First-principles data

LDA predicts that LaCuGe2 [Cmcm] (compare: elements) has a volume in LDA of 18.95 Å³ per atom and a formation energy in LDA of -0.678 eV per atom.
LDA predicts that Cu2HgS2Se2Sn [C2] (compare: mixture) has a volume in LDA of 21.71 Å³ per atom and a formation energy in LDA of -0.294 eV per atom.
LDA predicts that Al2C3Zr5 [R-3m] (compare: mixture) has a volume in LDA of 15.86 Å³ per atom and a formation energy in LDA of -0.762 eV per atom.
LDA gives CuSn2Sb3 [Cc] (compare: mixture) a volume in LDA of 30.28 Å³ per atom and a formation energy in LDA of 0.070 eV per atom.
As measured, CuAsSe (Pbcn) has a volume of 21.29 Å³/atom (diffraction). LDA gives CuAsSe [Pnma] (compare: mixture) a volume in LDA of 20.35 Å³ per atom and a formation energy in LDA of -0.101 eV per atom.
LDA gives Au2GaSr [Pnma] (compare: mixture) a volume in LDA of 20.61 Å³ per atom and a formation energy in LDA of -0.655 eV per atom.
LDA predicts that LaPdSb2 [P4/nmm] (compare: mixture) has a volume in LDA of 24.28 Å³ per atom and a formation energy in LDA of -0.915 eV per atom.
LDA gives GaMg16Ra2 [R3m] (compare: mixture) a volume in LDA of 25.04 Å³ per atom and a formation energy in LDA of -0.050 eV per atom.
LDA gives Zr2AlC MAX phase [P63/mmc] (compare: mixture) a volume in LDA of 16.66 Å³ per atom and a formation energy in LDA of -0.703 eV per atom.
LDA predicts that PbTe3 [P4/mmm] (compare: mixture) has a volume in LDA of 31.61 Å³ per atom and a formation energy in LDA of -0.144 eV per atom.
LDA gives Al2CoY [Cmcm] (compare: mixture) a volume in LDA of 16.67 Å³ per atom and a formation energy in LDA of -0.585 eV per atom.
LDA predicts that Al7Ta4Ti2 [R-3m] (compare: mixture) has a volume in LDA of 15.60 Å³ per atom, a formation energy in LDA of -0.288 eV per atom and a largest moment on an atom in LDA of 0.00 μB.